## Cd3Sb2S4Br4 (C2/m)
r²SCAN+D4 results
magnetic moment per atom: 0.00 μ_B/atom

## AlZr2N (P63/mmc)
r²SCAN results
formation energy per atom: -1.20 eV per atom

## cubic antiperovskite Ca3PN
r²SCAN results
formation energy per atom: -1.22 eV per atom

## W2TaKO9 (Cm)
r²SCAN results
static εr: 38.3

## Mg5InGa (Ima2)
r²SCAN results
theoretical density: 3.37 g cm⁻³
energy relative to the most stable decomposition products: 9 meV atom⁻¹
cohesive energy of the solid: 2.09 eV per atom
total DOS at the Fermi energy: 0.35 per eV per atom

## Nb2LiSe4 (Pnnm)
r²SCAN+D4 results
magnetic moment per atom: 0.00 μ_B/atom

## Ti2BiRbO6 (P4/mmm)
r²SCAN+rVV10 results
static εr: 18.1

## Nb3Ca2TlO10 (P21/c)
r²SCAN, averaged at 300 K results
⟨mh*⟩: 2.04 m0

## Tl2Ag2ThTe4 (C2/m)
r²SCAN+rVV10 results
cell volume per atom: 31.5 Å³/atom

## AlPBr4Cl4 (P-4m2)
r²SCAN+D4 results
Raman shift of the strongest line above 50 cm⁻¹: 440 cm-1
Raman efficiency of the most intense line above 50 cm⁻¹: 722.1 10⁻⁹ per cm and steradian
total Raman scattering efficiency above 50 cm⁻¹ (excluding LO modes): 1527.5 10⁻⁹ per cm and steradian
contribution of the strongest Raman mode to the total peak area above 50 cm⁻¹ (without longitudinal optical modes): 47 %
highest Γ-point phonon frequency without LO–TO splitting: 636 cm-1

## Rh2GeAs (Pmn21)
isotropic Eliashberg theory in r²SCAN results
isotropic Eliashberg Tc: 0.0 K

## LuAP (LuAP)
r²SCAN+rVV10 results
static εr: 15.2
measured: LuAlO3 (orthorhombic, Pnma): static permittivity 12 (film, accumulation capacitance)

## Mo2ZnLi2N4 (R3m)
r²SCAN results
cell volume per atom: 9.6 Å³/atom

## GaTi3 (I4/mmm)
r²SCAN results
cell volume per atom: 16.3 Å³/atom
measured: GaTi3 (P63/mmc): volume 16.54 Å³/atom (diffraction)

## molybdomenite (lead selenite)
the Bethe-Salpeter equation (on r²SCAN's bands) results
lowest singlet exciton binding energy from the Bethe–Salpeter equation: 0.322 eV

## AlGa2N3 (Cmc21)
a calculation of effective masses (r²SCAN on HSE06's structure, without spin-orbit coupling) results
⟨mh*⟩: 1.63 m0
electron effective mass for density of states calculations: 0.25 m0
lightest principal electron mass: 0.24 m0
effective electron mass mn* in the direction of largest mass: 0.26 m0
energy separation to the next conduction band at the CBM: 2.36 eV
valence-band DOS effective mass: 2.40 m0

## CdBaO2 (Cmcm)
r²SCAN results
magnetic moment per atom: 0.00 μ_B/atom

## TlBiS2 (P4/nmm)
r²SCAN+rVV10 results
cell volume per atom: 26.8 Å³/atom
measured: TlBiS2 (R-3m): volume 26.59 Å³/atom (295 K, diffraction)

## BeAgKF4 (I-4)
an independent-particle absorption spectrum (r²SCAN+rVV10, shifted to HSE06's gap) results
remark: by direct transitions alone, 0.99 eV above the indirect gap
photon energy at which the absorption coefficient reaches 1 μm⁻¹: 5.80 eV

## cubic perovskite BaSiO3 (Pm-3m)
HSE06 results
calculated band gap: 3.26 eV

## Ag3TeI (R3)
r²SCAN with spin-orbit coupling results
r²SCAN single-axis weight of the spin polarisation at the bottom of the conduction band: 50 %
conduction-band-edge spin splitting calculated with r²SCAN: 53 meV
VB-edge spin splitting Δv from r2SCAN: 235 meV
r2SCAN Rashba coefficient αR at the CBM: 0.67 eV Å
r2SCAN VBM valley splitting: 0.000 meV

## CNBr (Pmmn)
r²SCAN+D4 results
⁷⁹Br NQR frequency: 354.88 MHz

## Mg8H15F (Cm)
r²SCAN, on the structure from HSE06 results
ion-clamped dielectric constant from the r2SCAN meta-GGA: 2.43

## MoNbTe (P4/nmm), wavelength: 633, thickness: 10
r²SCAN, for the best-conducting or the mean polarisation results
lowest plasmon energy ħω_p (highest-conductivity or averaged polarization): 22.00 eV

## rubidium hexafluorozirconate (Rb2ZrF6) (P-3m1)
r²SCAN results
theoretical density: 4.03 g cm⁻³
energy relative to the most stable decomposition products: -12 meV atom⁻¹
cohesive energy of the solid: 5.06 eV per atom

## W2ScLuN6 (Pc)
r²SCAN results
theoretical density: 9.82 g cm⁻³
energy relative to the most stable decomposition products: 44 meV atom⁻¹
cohesive energy of the solid: 6.43 eV per atom

## ZnRh2Mg (Fm-3m)
r²SCAN results
calculated band gap: 0.00 eV

## VCaLiO4 (Cmcm)
HSE06 results
calculated smallest direct band-gap energy Eg,dir: 5.30 eV

## Ga2Mg (P63/mmc)
r²SCAN results
width of the photon-energy range with indefinite permittivity: 0.00 eV
CIELAB chroma C*ab: 1
L* value: 89
a* (+ red, − green): -1
CIE 1976 colour parameter b*: 1
minimum principal-axis plasma energy ħω_p,min: 4.43 eV

## Li3VO4 (P-43m)
r²SCAN results
theoretical density: 2.70 g cm⁻³
energy relative to the most stable decomposition products: 25 meV atom⁻¹
cohesive energy of the solid: 5.12 eV per atom

## potassium tribromide (KBr3) (P3121)
r²SCAN+rVV10 results
magnetic moment per atom: 0.00 μ_B/atom

## ZnBr3Cl (C2/c)
r²SCAN+rVV10 results
static εr: 8.3